Calculated properties

DFT-LDA predicts that KO3Br (space group R3m) has an electron effective mass of 0.52 m_0.
mBJ gives zinc silicon nitride (space group P3m1, No. 156) an electron effective mass of 0.30 m_0.
r2SCAN meta-GGA predicts that ScGaAlN3 (space group P3m1, No. 156) (in the unit cell of ScInAlN3) has an electron effective mass of 0.51 m_0.
DFT (PBE) gives barium carbonate (space group R3m, No. 160) (ε_[0001] = +1.5%, uniaxial) an electron effective mass of 0.89 m_0.
DFT (PBEsol) gives Ga2InN3 (space group P3m1, No. 156) an electron effective mass of 0.07 m_0.
rVV10 predicts that KYS2 (space group R-3m, No. 166) has an electron effective mass of 0.56 m_0.
LDA (VWN) gives rutile SnO2 (space group P42/mnm) (+1.5% biaxial strain in the (001) plane) an electron effective mass of 0.17 m_0. As measured, unstrained SnO2 (P42/mnm) has an electron mass of 0.3 m_e (density-of-states).
PW91 gives bismuth oxyselenide (space group I4/mmm, No. 139) (under biaxial strain of +2.25% in the (001) plane, other dimensions fixed) (remark: doubtful: the gap is so narrow that the bands may be inverted) an electron effective mass of 0.15 m_0. Experimentally, unstrained Bi2O2Se (body-centred tetragonal, I4/mmm) has an electron mass of 0.14 m_e (single crystal, in the basal plane, 10 K, ARPES).